cubic GaN was studied in PBE, where its isotropic shear modulus μ (Hill approximation) equals 100.8 GPa, its polycrystalline Young's modulus (Hill) equals 252.5 GPa, its C$_{11}$ equals 250.1 GPa, its C$_{12}$ equals 129.6 GPa and its C$_{44}$ equals 142.3 GPa. Measurements on it find a C11 of 285 GPa (4.7 K, picosecond acoustics). Measurements on GaN (F-43m) find a Young's modulus of 293 GPa (film, Berkovich nanoindentation), a C12 of 149 GPa (film, 515 nm, 295 K, surface Brillouin scattering) and a C44 of 157.7 GPa (film, 515 nm, 295 K, surface Brillouin scattering). Measurements on GaN (P63mc) find a shear modulus of 118 GPa.
Within r2SCAN, BaHI (P4/nmm) is found to have a computed minimum direct band gap of 3.042 eV.
HfNb7N8 (P2/m) was studied in PBE (remark: doubtful: it includes the strain energy of another functional's geometry), where its formation enthalpy equals -1.1 eV/atom.
ordered Ta$_{0.5}$Nb$_{0.5}$P$_4$ (P4/mmm, no. 123) was studied in r2SCAN, where its computed energy band gap equals 0.0 eV.